## Mg₄CsSbAs₂ (P4/mmm), -1% biaxial strain in the (100) plane
HSE06 results
theoretical smallest direct gap: 1.565 eV
hole effective mass mh* harmonically averaged over directions: 1.238 m_0
strain energy Es: 1.155 meV per atom
mean in-plane stress σ∥ (positive = tensile): -0.643 GPa

## Cs3TaO4 (I-42m)
PBEsol results
theoretical smallest direct gap: 3.268 eV

## Sn₅S₂SeTe₂ (I4mm)
evGW0@r2SCAN results
theoretical smallest direct gap: 0.469 eV
median optical transition energy: 1.506 eV

## Lu2Cu2SrPbS6 (Amm2), on the lattice of Lu2Cu2SrPbSe6
HSE06 results
theoretical smallest direct gap: 2.630 eV

## gallium sulfide GaS (R3̄m), +1.2% uniaxial strain along [11-20]
HSE06+D3 results
theoretical smallest direct gap: 2.537 eV
hole effective mass mh* harmonically averaged over directions: 0.490 m_0
strain energy Es: 1.519 meV per atom
uniaxial stress (tension positive): 1.459 GPa
expt.: GaS (3-layer polytype, R-3m): band gap = 2.55 eV (film, room-temperature photoluminescence)

## FeGaAl (I4mm)
OFR2 results
remark: doubtful: the gap is so narrow that the bands may be crossed or inverted
theoretical smallest direct gap: 0.519 eV

## C2H6N10S2 (P-1), at 3 GPa
r2SCAN+D3(BJ) results
theoretical smallest direct gap: 2.240 eV

## magnesium cadmium sulfide MgCdS₂ (P4/mmm), at 3 GPa
BLYP results
theoretical smallest direct gap: 1.315 eV

## TiSeHBr (R3m)
GW (G0W0 from HSE06) results
theoretical smallest direct gap: 2.542 eV

## Zn₄SSePo₂ (I4̄2m)
PBEsol results
remark: doubtful: the gap is so narrow that the bands may be crossed or inverted
theoretical smallest direct gap: 0.062 eV

## SnS2 (Fd-3m), +2.4% shear strain between [001] and [110]
r2SCAN results
theoretical smallest direct gap: 1.527 eV
expt.: unstrained SnS2 (CdI2 type, P-3m1): smallest direct gap = 2.88 eV (single crystal, forbidden direct transitions, optical absorption)

## barium tin oxide BaSnO₃ (R3̄), at 20 GPa
r2SCAN results
theoretical smallest direct gap: 4.210 eV
expt.: BaSnO3 (cubic perovskite, Pm-3m) at ambient pressure: smallest direct gap = 3.5 eV (approximate)

## magnesium zinc selenide MgZnSe₂ (R3m), +2.4% biaxial strain in the (10-10) plane
optB86b-vdW results
theoretical smallest direct gap: 1.334 eV

## cesium lanthanum cadmium telluride CsLaCdTe₃ (Cmcm)
r2SCAN results
theoretical smallest direct gap: 2.143 eV

## lead tin sulfide PbSnS₂ (Amm2), +0.5% biaxial strain in the (001) plane
rVV10 results
theoretical smallest direct gap: 0.823 eV

## aluminum gallium phosphide AlGa₃P₄ (P3m1)
HSE06 results
theoretical smallest direct gap: 2.346 eV

## beryllium thallium titanium telluride BeTl₂TiTe₄ (Fmm2)
LDA results
remark: doubtful: the gap is so narrow that the bands may be crossed or inverted
theoretical smallest direct gap: 0.248 eV

## Mg₈SeTe₇ (Pmm2), +4.5% uniaxial strain along [010]
SCAN results
theoretical smallest direct gap: 2.637 eV

## sodium gallium iodide Na₄GaI₅ (C2/m)
PBEsol results
theoretical smallest direct gap: 3.058 eV

## AlNaSiSe₄ (I4̄)
DSH+SOC results
theoretical smallest direct gap: 4.474 eV

## C₅H₁₂Cl₂N₄OZn (P1̄), at 6 GPa
DD-PBE0 results
theoretical smallest direct gap: 7.027 eV

## C9H4IN3S2 (P21/c)
LDA results
theoretical smallest direct gap: 1.779 eV

## C₁₆H₁₁ClO (P1), +1% biaxial strain in the (001) plane
LDA results
theoretical smallest direct gap: 2.121 eV

## K₃SF (Pm3̄m)
GW (G0W0 from LDA) results
theoretical smallest direct gap: 4.299 eV

## AtBr₂Cl (Cmc2₁)
HSE06+D3 results
remark: doubtful: it relaxed to a cell whose proportions differ from the given one's by over 8%
theoretical smallest direct gap: 2.282 eV
hole effective mass mh* harmonically averaged over directions: 1.956 m_0

## AlIn₃P₃As (Pm), on the lattice of In3AlP3Sb
mBJ results
theoretical smallest direct gap: 1.244 eV

## GeH₄ (C2/c)
r2SCAN+rVV10 results
theoretical smallest direct gap: 1.561 eV

## Cd4Te3Se (P-43m)
B3LYP results
theoretical smallest direct gap: 1.670 eV

## AlAsSSe₃ (P1), +1.6% uniaxial strain along [010]
HISS results
theoretical smallest direct gap: 2.627 eV
strain energy Es: 0.433 meV per atom
uniaxial stress (tension positive): 0.328 GPa

## C₆H₄N₂O₄ (P2₁/c)
LDA results
theoretical smallest direct gap: 2.493 eV

## In3GaPAs3 (Cm), -2% biaxial strain in the (001) plane
HSE06 results
theoretical smallest direct gap: 0.691 eV

## Cu2CdSiSe4 (I-42m)
M05 results
theoretical smallest direct gap: 2.474 eV